rhombohedral gallium(III) fluoride; PET-OMATPES (a learned potential that was trained on r2SCAN), at its own relaxed structure and not DFT's; formation energy per atom: -2.88 eV per atom; vs experimental value: formation enthalpy = -3.0134 eV/atom (298 K)
BLiO3Sr (#14), on the r2SCAN structure; B3LYP; calculated minimum direct band gap: 6.90 eV
rock-salt sodium bromide; AM05; bulk modulus K: 18 GPa; vs experimental value: bulk modulus = 19.6 GPa (298 K, compressibility)
potassium metasilicate (K2SiO3) (#14); PBE0 (remark: it relaxed far from the starting structure); unit-cell edge length a: 6.267 Å; unit cell dimension b: 13.196 Å; c: 15.787 Å; interaxial angle β: 108.09 degrees
CeRu2Si2 (#139); r2SCAN; total magnetic moment per atom: 0.19 μB per atom
Ba3Sr2Ti5O15 (C2/m); PBE+D3; unit-cell edge length a: 16.790 Å; unit cell dimension b: 5.602 Å; c: 6.861 Å; interaxial angle β: 105.80 degrees
monoclinic Cu6Sn5; optB88-vdW; aggregate shear modulus: 32.5 GPa; aggregate Young's modulus: 85.6 GPa; Poisson's ratio (polycrystalline average): 0.319; C11: 130 GPa; C12: 56.6 GPa; C13: 53.6 GPa; vs experimental value: shear modulus = 32.68 GPa (293 K, from Young's modulus and Poisson's ratio measured in compression), Young's modulus = 130 GPa (nanoindentation), Poisson's ratio = 0.31 (ultrasonic pulse-echo)
tetragonal caesium superoxide (#139); r2SCAN0; calculated minimum direct band gap: 3.68 eV
hauerite (manganese disulphide); LAK; spin magnetic moment of Mn: 4.39 μB; vs experimental value: ordered moment = 5 μB (for Mn, 4.2 K)
Cr3Ir (#223); revPBE; mean atomic volume: 13.0 A^3/atom; vs experimental value: volume = 12.85 Å³/atom (diffraction)
pyrite-type PtSb2 (Pa-3); r2SCAN+D3; bulk modulus K: 124 GPa
akimotoite (magnesium metasilicate); HSEsol; calculated minimum direct band gap: 8.43 eV; vs experimental value: MgSiO3 (enstatite, Pbca): band gap = 8.8 eV (300 K, normal-incidence specular reflectance)